Computed values

## GaO6Sm3 (No. 36), element: O, hole: whole
r2SCAN, with a whole hole results
O K-edge E0 (first inflection, FCH): 531.7 eV
position of the first O K-edge XANES peak (full core hole): 532.3 eV
σ_abs at the first O K-edge XAS peak (FCH): 0.871 Mb
energy of the strongest O K-edge peak (full core hole): 536.8 eV

## Sc5SiTe5(0 1 0) (No. 12)
r2SCAN+rVV10 results
work function: 4.08 eV

## DyAuIn (P-62m)
r²SCAN results
volume per atom: 22.6 Å³/atom
experiment: volume = 22.18 Å³/atom (diffraction)

## CdSnTe4Tl2 (No. 121), gap: own, wavelength: 589, thickness: 500
r2SCAN with independent particles and HSEsol's gap, at long wavelengths results
static refractive index in the independent-particle approximation: 3.45
Δn(ω→0) in the IPA: 0.156

## BeGeN2 (No. 33)
perturbation theory (r2SCAN) results
optical dielectric constant (AMSET input): 4.9

## Mg2ZnSe2S (Cmc21)
Boltzmann equation in r2SCAN+rVV10 results
coherence fraction κC/(κP + κC) at room temperature from r2SCAN BTE calculations: 1.41 %
κph anisotropy ratio (max/min, 300 K, r2SCAN-BTE): 1.13
minimum principal component of κph(300 K) from the BTE at the r²SCAN level: 9.38 W m-1 K-1
average relative linewidth ⟨Γ/ω⟩ at room temperature from the r2SCAN phonon Boltzmann equation: 1.16 %
average κ_lat (r2SCAN+vdW, 300 K): 10.06 W m-1 K-1

## BeCl4Tl2 (No. 11)
HSE06 with spin-orbit coupling where it matters, at 300 K results
conduction-band DOS effective mass from HSE06: 0.98 mₑ

## Au2Y5(3 0 -1) (No. 15)
r²SCAN results
surface energy σ: 1.16 J/m2

## Cu2GeSeTe2 (No. 44)
r2SCAN+rVV10 results
total magnetic moment per atom: 0.00 Bohr magnetons per atom

## Ba2NbN3 (C2/c)
r²SCAN results
volume per atom: 20.2 Å³/atom

## O6ScV2 (No. 8)
r2SCAN+U results
bulk modulus B0: 47 GPa

## In2IrLa(1 7 0) (No. 63)
PBEsol results
work function: 3.49 eV

## AsGaSZn (No. 160)
HSE06 results
highest zone-centre vibrational wavenumber from HSE06, excluding the LO shift: 310 cm⁻¹
maximum IR mode intensity calculated with HSE06: 382 km/mol per formula unit
total IR intensity per unit volume (HSE06): 12.72 km/mol per Å³
HSE06-calculated ratio of the strongest infrared line's strength to the summed strength of all lines: 35 %

## Hg3MgS4 (No. 215), temperature: 300
Boltzmann equation in the hybrid HSE06 results
orientationally averaged κph at room temperature from the BTE with HSE06 force constants: 1.25 W m-1 K-1
lattice thermal conductivity along the least conductive direction at room temperature (BTE, HSE06): 1.25 W m-1 K-1
κL anisotropy (max/min) at room temperature from the HSE06 phonon BTE: 1.00
average phonon broadening relative to mode frequency at room temperature from the BTE with the HSE06 hybrid functional: 4.52 %
HSE06 BTE fraction of phonon thermal conductivity arising from intermode tunneling at room temperature: 13.02 %

## As7Rh12Sr2 (No. 174)
r2SCAN, for the best-conducting or the mean polarisation results
remark: above a zero of ε1 at 0.60 eV that is too damped to count
lowest plasmon excitation energy (polarization-averaged or polarized along the best-conducting direction): 17.70 eV

## CuGaS4Zn2 (No. 121), temperature: 300, mass of: Ga, mass: 114.8
Boltzmann equation in the hybrid HSE06, with Ga's mass set to 114.8 results
direction-averaged lattice thermal conductivity κ_lat at room temperature from the HSE06 phonon BTE with one element's atomic mass altered: 15.68 W m-1 K-1
largest principal value of the HSE06 BTE lattice thermal conductivity tensor at room temperature after mass substitution on one element: 16.07 W m-1 K-1
HSE06 Boltzmann-transport lattice thermal conductivity κl along the poorest-conducting direction at room temperature after mass substitution on one element: 15.49 W m-1 K-1
HSE06 BTE anisotropy factor of κ_lat (max/min over directions) at room temperature with the mass of one atomic species changed: 1.04
average κL without isotope scattering at room temperature (HSE06 BTE, one element's mass modified): 15.92 W m-1 K-1
mean relative phonon linewidth at room temperature (BTE, HSE06, one element's mass changed): 2.17 %